Simulation summary

compound	space group	system	functional	calculated energy band gap [eV]	experimental value
Ti2Co	I4/mmm	-	PBEsol+DMFT	0.00	Ti2Co (Fd-3m): band gap = 0 eV (a metal, no gap)
triclinic C6H12S2	P-1	at 0.5 GPa	HSE06+D3	3.35	-
orthorhombic BiIn2IrO8	Cmmm	(001) plane strained biaxially by -0.8%	vdW-DF2	0.00	-
tetragonal Cu2SrSiS4	P-42c	-	evGW0@r²SCAN	1.76	Cu2SrSiS4 (trigonal): band gap = 3.4 eV
C2N2S	Pbca	-	evGW0@r²SCAN	7.30	-
orthorhombic Au2PbSiS4	I222	-	TASK	2.69	-
hexagonal InAuNb	P63/mmc	-	HSE06	0.00	-
monoclinic Bi2AsSe2	C2/m	-	HSE06+D3(BJ)	0.39	-